- Y2SiGeO7 (Cm): AM05 (remark: doubtful: it includes the strain energy of another functional's geometry) energy of formation -2.9 eV per atom
- Ti2MoNbRu4 (Pmmm): PET-MAD-S 1.6 (machine-learned potential) volume 15 Å³ per atom
- Mg2CdZnSe4 (P3m1): r²SCAN calculated band gap 1.9 eV
- GaAl4P5 (Imm2): LDA energy of formation -0.6 eV per atom
- MnFePd3Ni3 (P4mm): MACE-MPA-0 (machine-learned potential) volume 13 Å³ per atom
- ScInO3 (R32), +0.8% uniaxial strain along [11-20]: PBEsol volume 12 Å³ per atom
- Y6CoBr10 (P-1): PBEsol net moment 0.1 μB per atom
- LaAl2B (P6222), -2% uniaxial strain along [11-20]: PET-OMAD-S (machine-learned potential) volume 18 Å³ per atom
- ordered Hf0.5Ti0.5Te2 (Pc): PBE mean distance from the Te site to its first shell of neighbours 2.925 Å
- gamma-TiCu: PBE energy of formation -0.2 eV per atom [measured: formation enthalpy = -22.25 kJ/mol, or -0.1153 eV/atom (calorimetry)]
- beta-CuCl, +1% strain applied along the [1-100] axis: PBE+D3(BJ) energy relative to the unstrained cell 0.083 meV/atom, uniaxial stress, positive in tension 0.133 GPa
- MoGeSi (Cmmm): PET-MAD-S 1.6 (machine-learned potential) volume 14 Å³ per atom
- NaSi2N3 (Cmc21): LDA calculated smallest direct gap 4.605 eV
- HfBiCl, two-dimensional structure: PET-OMat-S (machine-learned potential) (remark: without LO-TO splitting) top optical phonon 257 cm⁻¹
- ordered Cd0.5Zn0.5O (P3m1): PBE lattice constant a 3.433 Å, lattice constant c 5.682 Å, density 6.009 g/cm³, mean distance to the nearest neighbour 2.044 Å
- GePb7 (P-43m): WC calculated band gap 0.0 eV
- BaSrTiRuO6 (P4mm), (110) biaxial strain, ε = -1.5%: vdW-DF2 (remark: doubtful) spin polarisation near the Fermi level 10.13 %, largest spin moment on one atom 0.279 μB
- Te (C2/m): PBE (remark: doubtful: the k-mesh, or the interpolation on it, may be too coarse) density of states within about 0.2 eV of the Fermi level 0.404 states/eV per atom, mean Fermi velocity 8.391 10⁵ m/s
- WPbSi2O8 (Pmmm): PBE volume 11 Å³ per atom
- zinc-blende BN, at 4.5 GPa: PBE (remark: without LO-TO splitting) top optical phonon 1043 cm⁻¹ [measured: BN (zinc blende (cubic), F-43m) at ambient pressure: highest zone-centre phonon = 1056 cm⁻¹ (Raman scattering)]
- CrB-type YSi (Cmcm), (100) biaxial strain, ε = +1.2%: MACE-MPA-0 (machine-learned potential) energy relative to the unstrained cell 3.012 meV/atom, mean in-plane stress, positive in tension 1.826 GPa
- W3MoS4Se4 (Pm), -1.5% strain applied along the [010] axis: PBE hole mass (harmonic mean over directions) 0.811 m_e
- GeSn5N8 (Pm): PBEsol (remark: without LO-TO splitting) top optical phonon 807 cm⁻¹
- ScHfCu2 (P4/mmm), +0.5% strain applied along the [100] axis: AM05 density of states within about 0.2 eV of the Fermi level 1.122 states/eV per atom
- LiBeP (P4/nmm): GW (G0W0 from LDA) calculated smallest direct gap 2.551 eV
- Mo7Rh3 (P3m1): PET-OMat-S (machine-learned potential) lowest optical phonon at the zone centre (negative if imaginary) -68.42 cm⁻¹
- Sr3MnTa2O9 (P-3m1): r²SCAN calculated gap between filled and empty bands at the mesh's k-points, which can be wider than the band gap (0 if under 0.1 eV) 1.24 eV
- In6PN5 (P31m): PET-OMAD-S (machine-learned potential) energy of formation 0.0 eV per atom
- AlB7N8 (Pmm2): PBE+D3(BJ) volume 10 Å³ per atom
- TiPdSi2 (P21/m), +2.4% (100) biaxial strain, out-of-plane dimension fixed: PBEsol+SOC density of states within about 0.2 eV of the Fermi level 0.344 states/eV per atom
- K2S3 (Cmc21): PET-OMAD-S (machine-learned potential) volume 26 Å³ per atom [measured: volume = 27.08 Å³/atom (diffraction)]
- Al4TeSe2S, two-dimensional structure, +4% in-plane uniaxial strain perpendicular to the shortest lattice vector, other dimensions fixed: PBEsol mean electron mass 0.51 electron masses